Calculated properties

formula & symmetry & system & method & remark & result & experiment \\
\hline
AlGaO$_{3}$ & R-3 & (11-20) surface plane, 4.9 Å film & PET-OMAD-S (machine-learned potential) & - & surface energy 1.69 J/m2 & - \\
CuCoHf$_{2}$Ge$_{2}$ & R3m & (11-20) surface plane, 8.2 Å film & PET-OMat-S (machine-learned potential) & - & surface energy 1.84 J/m2 & - \\
AlGaNP & P3m1 & (11-20) surface plane, 10.6 Å film & SevenNet-0 (machine-learned potential) & - & surface energy 0.38 J/m2 & - \\
W$_{3}$GeSi$_{5}$ & Fmm2 & aluminum incorporated on the silicon sublattice (Al$_{Si}$) (next to 3 Ge, 2 Si and 5 W), 1 in 15 & DFT-PBEsol & - & lattice constant a 4.556 Å; lattice constant b 13.67 Å; lattice constant c 7.913 Å; mean distance from the doped site to its 10 nearest neighbours 2.651 Å; change in volume per atom 0.555 % & - \\
GeSb$_{2}$Te$_{4}$ & R3m & 2D sheet, 1 layer & DFT (LDA) & - & cleavage energy 0.34 J/m2 & - \\
In3GaP4 & Cm & neutral In vacancy (site 1 of 3), 32-atom cell & DFT-r2SCAN & doubtful: the moment doesn't fit the electron count, so bands are partly filled on this k-mesh & net spin moment of the cell 1.518 μB; largest spin moment on one atom 0.241 μB & - \\
InPtLa & P-62m & lead incorporated on the indium sublattice (Pb$_{In}$), 16.7% Pb & DFT-r2SCAN & - & lattice constant a 7.762 Å; lattice constant c 4.166 Å; mean distance from the doped site to its 12 nearest neighbours 3.276 Å; change in volume per atom 0.725 % & - \\
Ga$_{2}$InPSb$_{2}$ & P3m1 & (11-20) surface plane, 8.7 Å film & DFT-PBE & - & electron affinity 3.92 eV & - \\
CuNi & C2/m & (110) surface plane, 4.8 Å film & DFT-PBE & - & mean distance to the nearest neighbour 2.407 Å; distance between the film's outermost nuclei 3.823 Å; shortest distance between two atoms 2.365 Å & - \\
LiSbSe$_{2}$ & Cm & - & DFT (LDA) & - & lattice constant a 5.617 Å; lattice constant b 5.614 Å; lattice constant c 5.653 Å; density 5.341 g/cm³; mean distance to the nearest neighbour 2.618 Å; β of the conventional cell 90.57 ° & - \\
Li3PS4 & I-42m & (100) surface, 5.6 Å film & PET-OMat-S (machine-learned potential) & - & surface energy 0.42 J/m2 & - \\
Sn$_{3}$TiO$_{8}$ & C222 & - & DFT-r2SCAN & - & theoretical widest gap near the Fermi level 3.004 eV; theoretical gap between filled and empty levels 3.004 eV & - \\
B6P5N & Cm & neutral P vacancy (site 3 of 3), 36-atom cell & PBE0 & doubtful: the run may have ended in a false, metastable or unconverged electronic or spin state & theoretical widest gap near the Fermi level 1.030 eV; theoretical gap between filled and empty levels 0.000 eV; net spin moment of the cell 0.500 μB; largest spin moment on one atom 0.199 μB & - \\
NiBr$_{2}$ & R-3m & - & DFT (LDA) & - & largest spin moment on one atom 1.304 μB & ordered moment = 2 μB (for Ni) \\
TaAlO$_{4}$ & C2/m & - & r²SCAN+D3(BJ)-ATM & - & volume 11.7 Å³/atom & volume = 11.73 Å³/atom (diffraction) \\
hexagonal Pd$_{2}$Ge & - & - & SCAN & - & density of states within about 0.4 eV of the Fermi level 0.233 states/eV per atom & - \\
HfTiZrNbO8 & P2 & - & SevenNet-l3i5 (machine-learned potential) & - & formation energy -3.06 eV/atom & - \\
α-TiCl$_{3}$ & R-3 & - & PBE+D3(BJ) & - & volume 22.2 Å³/atom & volume = 24.04 Å³/atom (diffraction) \\
Sn$_{2}$S$_{3}$Se & R-3m & - & MACE-MPA-0+D3(BJ) (machine-learned potential) & - & formation energy -0.52 eV/atom & - \\
CsICl$_{2}$ & R-3m & neutral chlorine vacancy defect (Vac$_{Cl}$), 32-atom cell & PBE+D4 & - & net spin moment of the cell 0.999 μB; largest spin moment on one atom 0.375 μB & - \\
Ni$_{4}$MoV & C2/m & (110) surface plane, 4.9 Å film & DFT-PBE & - & theoretical band gap 0.00 eV & - \\
AlV$_{6}$Sb & Pm-3 & - & vdW-DF & - & density of states within about 0.4 eV of the Fermi level 1.204 states/eV per atom & - \\
TiHfO$_{4}$ & P2$_{1}$ & - & DFT-PBEsol & - & mean distance from Hf to its 7 nearest neighbours 2.112 Å & - \\
GeSe$_{2}$ & I-42d & (110) surface plane, 10.7 Å film & DFT-PBEsol & doubtful: it includes the strain energy of another functional's geometry & surface energy 0.49 J/m2 & - \\
Sn$_{2}$CGe & R3m & - & DFT-PBEsol & - & density of states within about 0.2 eV of the Fermi level 0.193 states/eV per atom; mean Fermi velocity 4.477 10⁵ m/s & - \\
Al$_{3}$Cu$_{2}$ & P-3m1 & (0001) surface plane, 20.2 Å film & DFT-PBE & - & surface energy 1.12 J/m2 & - \\
RhMnP$_{4}$ & P2/m & - & DFT (LDA) & - & lowest optical phonon at the zone centre (negative if imaginary) 191.2 cm⁻¹ & - \\
zinc-blende SnGe & - & - & DFT (LDA) & doubtful: it includes the strain energy of another functional's geometry & formation energy 0.03 eV/atom & - \\
NbAlO$_{4}$ & Pbcn & (010) surface plane, 11.3 Å film & DFT-r2SCAN & - & surface energy 1.21 J/m2 & - \\
Co$_{4}$Si$_{3}$Ge & R3 & - & vdW-DF-cx & - & energy of mixing from CoSi and CoGe in the P213 structure 19.80 meV/atom & - \\
wurtzite CdS & P6$_{3}$mc & - & r²SCANh & - & theoretical widest gap near the Fermi level 2.332 eV; theoretical gap between filled and empty levels 2.332 eV & band gap = 2.4 eV (greenockite) \\
beta-Lu$_{2}$Si$_{2}$O$_{7}$ & - & neutral interstitial oxygen (O$_{i}$), 33-atom cell & DFT-PBE & - & largest shift of a host atom 0.469 Å & - \\